Computed values

Q: What does SCAN give for Pd2CuIn [P4/mmm, tetragonal]?
A: The density of electronic states g(E) within roughly 0.2 eV on either side of the Fermi level is 0.209 states/eV per atom.

Q: What does SevenNet-0+D3(BJ) (machine-learned potential) give for ScAl3P4S12Se4 [P1, triclinic]?
A: The bulk modulus K is 27 GPa.

Q: What does HSE06 give for Ba3HfTi2O9 [Amm2] (-1.5% biaxial strain in the (010) plane)?
A: The theoretical E_g (direct) is 4.199 eV.

Q: What does EAM (force field) give for Pt5Ag4 [I4/mmm, tetragonal]?
A: The volume is 15.3 Å³/atom.

Q: What does HISS give for Co4PdSi5 [P4/m, tetragonal]?
A: The density of electronic states g(E) within roughly 0.2 eV on either side of the Fermi level is 0.171 states/eV per atom, the spin polarization P close to the Fermi level is -14.04 % and the maximum spin magnetic moment on a single atom is 0.851 μB.

Task: estimate the PBE0-1/3 result for C12H14MnN4O14 [P-1, triclinic].
Answer: theoretical E_gap 2.22 eV

Task: estimate the TM result for NaYPo2 [R-3m, rhombohedral].
Answer: ΔE_f -1.10 eV atom⁻¹

Task: estimate the PBEsol result for La3Li3Bi4 [I-43d, cubic].
Answer: volume 25.6 Å³/atom

Task: estimate the HISS result for TaSe5 [Cmcm] (at 3 GPa).
Answer: density of electronic states g(E) within roughly 0.4 eV on either side of the Fermi level 0.258 states/eV per atom

Task: estimate the rVV10 result for Pb4H6Cl10Si4 [P-1] (at 4.5 GPa).
Answer: electron band mass 0.40 m_0

Q: What does PBEsol give for HfTiNi [Pnma, orthorhombic]?
A: The lowest zone-center optical phonon frequency (negative if imaginary) is 84.70 cm^-1.

Q: What does PBEsol give for Cd4S2SeTe [P3m1, trigonal]?
A: The ΔE_f is -0.51 eV atom⁻¹.

Q: What does WC give for Cr4PdAlS8 [F-43m, cubic] (AFM ↑↑↓↓)?
A: The theoretical E_gap is 0.00 eV.

Q: What does r2SCAN give for Pb5Sn2S7 [C2/m, monoclinic] (external pressure of 2 GPa)?
A: The threshold energy for strong absorption (10 per micrometer) is 1.450 eV, the reflectance (589 nm) is 45.12 %, the n at 589 nm is 4.655, the extinction coefficient κ (λ = 589 nm) is 1.397, the n at 193 nm is 0.890 and the extinction coefficient κ (λ = 193 nm) is 1.776.

Q: What does PBEsol give for Ca2AsI [P3m1, trigonal] ([0001], [1-100] shear strain component = +3.38%) (remark: doubtful)?
A: The electron band mass is 0.74 m_0.

Task: estimate the PET-OMat-S (machine-learned potential) result for InB6N4As3 [Imm2].
Answer: Debye temperature from elastic wave velocities 690.6 K

Q: What does LDA give for carbon ditelluride [P42/mnm, tetragonal]?
A: The m_h* (harmonic average over directions) is 0.745 m_0.

Task: estimate the optB88-vdW result for rock-salt dipotassium disulfide.
Answer: density of electronic states g(E) within roughly 0.2 eV on either side of the Fermi level 3.599 states/eV per atom, mean magnitude of the group velocity on the Fermi surface 1.116 10⁵ m/s and energy per atom referenced to the P-62m structure 564.1 meV atom⁻¹

Q: What does vdW-DF3-opt2 give for Ag7Zr6F31 [R-3, rhombohedral]?
A: The theoretical E_g (direct) is 2.747 eV.

Q: What does HSE06 give for YbScRh2Te2 [P-4m2] (-0.5% biaxial strain in the (001) plane) (remark: 4f levels left out)?
A: The theoretical E_gap is 0.00 eV.

Task: estimate the rVV10 result for C4H8I4Sn [P-421c, tetragonal] ((110) in-plane biaxial strain of +1.5%).
Answer: volume 18.7 Å³/atom
Measurements on unstrained C4H8I4Sn (P-421c) find a volume of 19.25 Å³/atom (298 K, diffraction).

Q: What does PBEsol+DMFT give for VAu6Ni [P4/mmm, tetragonal]?
A: The largest persistent d-electron local moment in the paramagnet is 3.274 μB and the largest instantaneous d-shell magnetic moment is 3.444 μB.

Q: What does rVV10 give for C12H10Cl2HgN2O4 [P-1, triclinic] ((001) in-plane biaxial strain of -1.5%)?
A: The elastic strain energy is 0.443 meV atom⁻¹ and the average in-plane stress (tensile positive) is -0.410 GPa.

Task: estimate the LDA result for tin(IV) selenide [R-3m, rhombohedral].
Answer: density of electronic states g(E) within roughly 0.2 eV on either side of the Fermi level 0.232 states/eV per atom and mean magnitude of the group velocity on the Fermi surface 3.004 10⁵ m/s

Task: estimate the MACE-MPA-0 (machine-learned potential) result for PbWF6 [I4/m] (remark: doubtful).
Answer: volume 22.9 Å³/atom

Q: What does PET-OMat-S (machine-learned potential) give for CoAg2Cu2Al5 [Cm, monoclinic]?
A: The VRH shear modulus G is 49.09 GPa, the Young's modulus (Voigt–Reuss–Hill average) is 126.4 GPa, the isotropic Poisson ratio (VRH) is 0.287, the polycrystalline longitudinal sound velocity is 5.300 km s⁻¹, the polycrystalline shear wave velocity is 2.895 km s⁻¹ and the Debye temperature from elastic wave velocities is 387.9 K.

Q: What does r2SCAN give for In2BAl5N8 [Cm]?
A: The mass per unit volume is 4.608 g cm⁻³, the mean NN distance is 1.843 angstrom, the a is 11.58 angstrom, the lattice constant b is 3.132 angstrom, the cell length c is 10.96 angstrom and the cell angle beta (conventional cell) is 117.8 degrees.

Q: What does PBEsol give for La4Ti3O12 [R-3, rhombohedral] ((11-20) in-plane biaxial strain of -2%)?
A: The volume is 11.8 Å³/atom.
Measurements on unstrained La4Ti3O12 (R-3) find a volume of 12.33 Å³/atom (diffraction).

Q: What does SCAN give for TaPt2Ni [I4/mmm, tetragonal] (remark: doubtful: it includes the strain energy of another functional's geometry)?
A: The ΔE_f is -0.78 eV atom⁻¹.

Q: What does WC give for Ga5PAs4 [Imm2, orthorhombic] ((001) in-plane biaxial strain of -1.5%)?
A: The theoretical E_g (direct) is 0.811 eV.
As measured, unstrained GaP0.2As0.8 (alloy, F-43m) has a band gap of 1.65 eV (300 K, direct, electroreflectance).

Q: What does PET-OMat-S (machine-learned potential) give for AgIn2AsSe2 [I-4m2, tetragonal]?
A: The bulk modulus K is 45 GPa.

Task: estimate the PET-OMAD-S (machine-learned potential) result for Sc3InAl2N6 [Amm2, orthorhombic] (+2.4% [010] uniaxial strain).
Answer: elastic strain energy 5.066 meV atom⁻¹ and stress along the uniaxial loading direction (positive for tension) 6.075 GPa